* α-aluminum, +1% biaxial strain in the (001) plane: r²SCAN atomic volume 16 Å³/atom [expt.: unstrained Al (Fm-3m): volume = 16.60 Å³/atom (diffraction)]
* ZrFe<sub>6</sub>Ge<sub>6</sub> (space group P6/mmm): GGA-PBE atomic volume 14 Å³/atom [expt.: volume = 13.59 Å³/atom (diffraction)]
* titanium monosilicide (space group Cmmm), -1.2% uniaxial strain along [001]: GGA-PBEsol atomic volume 14 Å³/atom
* Zr2Br5Cl3 (space group P1), -2.4% biaxial strain in the (010) plane: PBE+D3(BJ) atomic volume 30 Å³/atom